Simulation summary

Measurements on SnO2 (P42/mnm) find a band gap of 3.47 eV (298 K). When rutile SnO2 (P42/mnm) is calculated with HSE06@PBE, the calculated bandgap is 2.73 eV.

When hexagonal B2Ta is calculated with r²SCAN, the in-plane ρλ product is 5.825 10⁻¹⁶ Ω m² and the product of resistivity and electron mean free path along the c direction is 5.535 10⁻¹⁶ Ω m².

We ran PET-OMAD-S (machine-learned potential) on TiWC (I-4m2) (remark: without LO-TO splitting) and found that its highest-frequency Γ mode without LO–TO splitting is 786 cm-1.

Experiment gives unstrained InN (P63mc) a volume of 15.39 Å³/atom (diffraction). When hexagonal InN (-1.5% (0001) biaxial strain) is calculated with PBE+D4, the cell volume per atom is 15.6 Å³ per atom.

When GaIn2N3 (P-3m1, No. 164) is calculated with GGA-PBE, the cell volume per atom is 12.1 Å³ per atom.

We ran RPBE on Al4CuRh (I422, No. 97) (remark: doubtful: it includes the strain energy of another functional's geometry) and found that its enthalpy of formation is -0.41 eV per atom.

When Na4I3F (Pm-3m) is calculated with WC (remark: doubtful: it includes the strain energy of another functional's geometry), the mixing energy relative to NaI and NaF in the Fm-3m structure is 189.4 meV/atom.

Measurements on GeMg2 (Fm-3m) find a Debye temperature of 363 K. When antifluorite GeMg2 is calculated with PET-OMAD-S (machine-learned potential), the VRH Poisson's ratio is 0.207, the speed of sound (longitudinal, polycrystalline) is 5.525 km/s, the transverse wave speed cT in a polycrystalline solid is 3.357 km/s and the elastic-constant Debye temperature TD is 397.6 K.

We ran GGA-PBE on layered CoLiO2 (R-3m, No. 166) (5 GPa) (remark: doubtful) and found that its hole effective mass mh* harmonically averaged over directions is 3.705 mₑ.

We ran LDA on L12 Ni3Ge (Pm-3m) (+0.8% uniaxial strain along [111]) and found that its mean carrier speed at the Fermi energy is 1.631 10⁵ m/s.

When AgRu3 (P4/mmm, No. 123) is calculated with LDA, the near-Fermi-level density of states (DOS, window half-width ≈ 0.2 eV) is 1.250 states/eV per atom.

We ran GGA-PBE on B2 NiGa (Pm-3m) and found that its near-Fermi-level density of states (DOS, window half-width ≈ 0.2 eV) is 0.446 states/eV per atom and its mean carrier speed at the Fermi energy is 6.848 10⁵ m/s.

In the lab, unstrained CdTe (F-43m) shows a band gap of 1.5 eV (bulk). When zinc-blende CdTe (F-43m) (+1.6% uniaxial strain along [110]) is calculated with PBE+D4, the calculated direct band gap is 0.667 eV.

We ran GGA-PBEsol on AsGa3P2 (I-4m2, No. 119) and found that its bulk modulus is 79 GPa.

Measurements on ZnAl2Se4 (I-4) find a volume of 23.58 Å³/atom (diffraction). We ran PET-OMat-S+D3(BJ) (machine-learned potential) on ZnAl2Se4 (Fd-3m) and found that its cell volume per atom is 21.0 Å³ per atom.

We ran PET-OMAD-S (machine-learned potential) on Al2Ta3W3 (R32, No. 155) and found that its bulk modulus is 205 GPa.